Cu4I3Br in P-43m by GGA-PBEsol → density 5.937 g/cm³, mean distance to the nearest neighbour 2.499 Å, lattice constant a 5.847 Å, mean distance from I to its 4 nearest neighbours 2.555 Å, mean distance from Br to its 4 nearest neighbours 2.466 Å
CoRuGeSi (110) surface in P4mm, #99, 6.6 Å slab by MACE-MPA-0 (machine-learned potential) → surface energy 1.19 J/m2
ordered Sn0.5Si0.5O2 in Cmmm, #65, neutral V_Sn, 24-atom simulation cell, with respect to the elemental phases by SevenNet-l3i5 (machine-learned potential) → formation energy 8.24 eV
GeP, Si_Ge (site 3 of 3) in a sheet, 1/18 substitution by PET-OMat-S (machine-learned potential) → substitution energy -0.27 eV
Ga2AlAs2Sb in P1, neutral Ga vacancy (site 3 of 4), 24-atom cell, from the pure elements by r²SCAN (remark: doubtful: it includes the strain energy of another functional's geometry) → formation energy 3.47 eV
Sn2GeSe6 in C2/m, #12, two-dimensional (2D) nanosheet, 1 monolayer by SevenNet-0+D3(BJ) (machine-learned potential) → formation energy -0.28 eV/atom
PtTe in R-3m, #166, two-dimensional (2D) nanosheet, 3 monolayers by PBE+D3(BJ) → calculated band gap 0.00 eV; vs measured: bulk PtTe (R-3m): band gap = 0 eV (a metal, no gap)
Cd3SSeTe in P3m1 by PBEsol+D3(BJ) → calculated band gap 0.00 eV
orthorhombic TiNiSi (100) surface, 12.2 Å slab by GGA-PBE → work function 4.74 eV
In2GaSb3 (11-20) surface in P3m1, #156, 4.5 Å slab by GGA-PBE (remark: doubtful: it includes the strain energy of another functional's geometry) → surface energy 0.32 J/m2
ordered Sn0.8Ge0.2Se0.2Te0.8 (11-20) surface in R3m, #160, 8.8 Å slab by HSE → calculated band gap 1.02 eV
Al2O3 in R-3, (11-20) surface, 9.6 Å film by HSE06@PBE → calculated smallest direct gap 5.479 eV; vs measured: bulk Al2O3 (α, R-3c): band gap = 8.8 eV (direct)
CsCl-type CoAl, neutral V_Co, supercell size: 32 atoms by GGA-PBE → density of states within about 0.4 eV of the Fermi level 0.447 states/eV per atom
ordered MoS0.5Se1.5 in C2/m, #12, two-dimensional (2D) nanosheet, 1 monolayer by PBE0@PBE (remark: doubtful) → ionization energy 6.12 eV
TiMo, (010)-oriented film, ≈12-Å-thick layer, film plane {110} in the underlying cubic frame by r²SCAN → density of states within about 0.2 eV of the Fermi level 1.155 states/eV per atom
Cu6Zn (11-20) surface in R-3m, #166, 6.4 Å slab by PET-MAD-S 1.6 (machine-learned potential) → surface energy 1.74 J/m2
TaMoS4 in Pmmn, #59 by PBE+D3(BJ) → formation energy -1.08 eV/atom
rock-salt RbCl (001) surface in Fm-3m, #225, 13.1 Å slab by GGA-PBEsol (remark: doubtful) → mean distance to the nearest neighbour 3.247 Å
hcp Fe (0001) surface, 9.6 Å slab by GGA-PBE (remark: doubtful) → density of states within about 0.2 eV of the Fermi level 1.649 states/eV per atom
Au2S3 (010) surface in Fdd2, #43, 3.6 Å slab by GGA-PBE → electron affinity 5.73 eV
Heusler AuAgZn2, neutral V_Zn, supercell size: 32 atoms by revTPSS → density of states within about 0.4 eV of the Fermi level 0.257 states/eV per atom
NiCu2Al (11-20) surface in R-3m, #166, 7.8 Å slab by GGA-PBEsol → density of states within about 0.2 eV of the Fermi level 0.638 states/eV per atom
HfZr2S2Se2Te2 in C2, #5 by r2SCAN+rVV10 (remark: doubtful: it includes the strain energy of another functional's geometry) → formation energy -1.47 eV/atom
AgIn2, (101) film, about 9 Å thick, with Au for the outermost In by LDA → work function 4.24 eV